Calculated properties

* CuGaMg₂Se₄ in I-42m, tetragonal: PBEsol formation energy -0.81 eV per atom
* Cd₂CsKPo₂S in Cm, monoclinic, (001) biaxial strain, ε = +1.2%: HSE06 lowest optical phonon at the zone centre (negative if imaginary) 38.69 cm⁻¹
* H₄K₂Pt in I4/mmm, tetragonal: HSE06 calculated smallest direct gap 3.749 eV
* CrTa₅ in C2/m, monoclinic, -2% strain applied along the [001] axis: r2SCAN lowest optical phonon at the zone centre (negative if imaginary) 101.6 cm⁻¹
* Sr3Fe2O5 in Immm, at 6 GPa: vdW-DF-C09 density of states within about 0.2 eV of the Fermi level 0.505 states/eV per atom, spin polarisation near the Fermi level -65.15 %, largest spin moment on one atom 2.663 μB [experiment: Sr3Fe2O5 (Immm) at ambient pressure: ordered moment = 2.76 μB (for Fe, 1.4 K, neutron powder diffraction)]
* HfSi₆Ta₂ in C222, orthorhombic: PET-OMat-S (machine-learned potential) lowest optical phonon at the zone centre (negative if imaginary) 93.31 cm⁻¹
* Pb₃S₃SeSn in Cm, monoclinic: PBEsol (remark: doubtful: the cell and its end members may not have kept one structure) energy of mixing from Pb4S3Se and Sn4S3Se in the C2/m structure 3.901 meV/atom
* CdMg₂SnTe₄ in P2/m, monoclinic: SevenNet-0 (machine-learned potential) shear modulus (Hill average) 19.07 GPa, Young's modulus (Hill average) 50.38 GPa, highest zone-centre vibration of the computed cell 212.9 cm⁻¹, Poisson's ratio (Hill average) 0.321, longitudinal speed of sound in a polycrystal 3.573 km/s, transverse speed of sound in a polycrystal 1.835 km/s
* AgMg₄Pt₃Sb₄ in P-43m, cubic: r2SCAN density 8.332 g/cm³, mean distance to the nearest neighbour 2.729 Å, lattice constant a 6.338 Å, mean distance from Pt to its 8 nearest neighbours 2.725 Å, mean distance from Ag to its 8 nearest neighbours 2.804 Å
* MgTe in R-3m, rhombohedral, -2% strain applied along the [11-20] axis: r²SCAN+rVV10 volume 32.9 Å³ per atom [experiment: unstrained MgTe (P63mc): volume = 32.42 Å³/atom (diffraction)]
* CaKP in P4/nmm, tetragonal: PET-MAD-S 1.6 (machine-learned potential) elastic constant C44 7.61 GPa, Poisson's ratio (Hill average) 0.287, longitudinal speed of sound in a polycrystal 4.742 km/s, transverse speed of sound in a polycrystal 2.593 km/s, elastic Debye temperature 273.6 K
* CaFe2S4 in I4/m: TASK largest spin moment on one atom 3.671 μB
* EuGe₃Pd in I4mm, tetragonal: r2SCAN (remark: without LO-TO splitting) highest zone-center phonon frequency 224 cm⁻¹
* F₆SrZn₂ in C2/m, monoclinic, (001) biaxial strain, ε = +1.2%: r2SCAN longest distance from Zn to its first shell of neighbours 2.119 Å, strain normal to the (001) plane -1.248 %
* BaGe₃Mg₄ in P4/mmm, tetragonal: PBEsol volume 23.0 Å³ per atom
* Al₃TaW₂ in Cmmm, orthorhombic: PBEsol formation energy -0.07 eV per atom